Computed values

1. WMoRu5Ag in Amm2: r2SCAN+rVV10 (remark: doubtful: the average over energy may be far from the value at the Fermi level itself, and can even change the other way) mean density of states in a window of roughly ±0.2 eV centred on E_F 0.747 states/eV per atom
2. indium niobium sulfide InNbS₃ in #11, under biaxial strain of +1% in the (100) plane: LDA mean density of states in a window of roughly ±0.2 eV centred on E_F 0.219 states/eV per atom
3. bismuth sulfide Bi₃S₄ in #12: vdW-DF-cx mean density of states in a window of roughly ±0.2 eV centred on E_F 0.293 states/eV per atom
4. LaVO₃ (lanthanum vanadite) in #74: TM mean density of states in a window of roughly ±0.2 eV centred on E_F 0.443 states/eV per atom, max. atomic spin moment m_s 1.465 μ_B; vs experiment: LaVO3 (distorted perovskite, Pnma): ordered moment = 1.3 μB (for V, neutron scattering)